crystal; space group; system; experiment; method; remark; cell volume per atom [Å3/atom]
ordered PbS0.8Te0.2; R-3m; biaxial ε_∥ = -2%, (11-20) plane; -; HSE06; -; 27.3
wolframite NiWO4; -; biaxial ε_∥ = +1.5%, (010) plane; unstrained NiWO4 (P2/c): volume 10.65 Å³/atom (diffraction); PBEsol; not the ground state; 10.6
ordered LaIn0.5Ga0.5; P4/mmm; -; -; HSE06; -; 28.9
Pt3TeS5; Cm; uniaxial strain ∥ [010]: +1.5%; -; r2SCAN+D3(BJ); -; 19.8
HfPdNiAl; P6_3mc; -; -; HSE12s; -; 15.5
SrAuSb; P63/mmc; -; volume 27.40 Å³/atom (diffraction); PET-OMat-S (machine-learned potential); -; 29.0
Sr2PtH4; I4/mmm; biaxial ε_∥ = +2%, (001) plane; -; SevenNet-l3i5 (machine-learned potential); -; 15.4
Lu4PdPt3P4; Fmm2; -; -; PBEsol; -; 17.7
RbCsMgCl4; I4mm; -; -; OFR2; -; 29.0
CoAsS; Pmn2_1; -; CoAsS (Pca21): volume 14.49 Å³/atom (diffraction); PBEsol; -; 14.3
Ga2AlBN4; P-42m; -; -; PBEsol; -; 9.6
MgMoN2; P63/mmc; +3% biaxial strain in the (10-10) plane; unstrained MgMoN2 (P63/mmc): volume 9.68 Å³/atom (298 K, diffraction); r2SCAN; -; 10.1
zinc-blende ZnTe; -; uniaxial strain ∥ [111]: +0.8%; unstrained ZnTe (F-43m): volume 28.22 Å³/atom (diffraction); PBEsol; -; 28.1
Zr3Pt2RuZn3; P-62m; -; -; r2SCAN+SOC; -; 17.1
Pd2CuIn; P4/mmm; -; -; BLYP; -; 16.9
ordered Rb0.5K0.5S0.5Se0.5; P3m1; -; -; r2SCAN+D3(BJ)-ATM; -; 34.0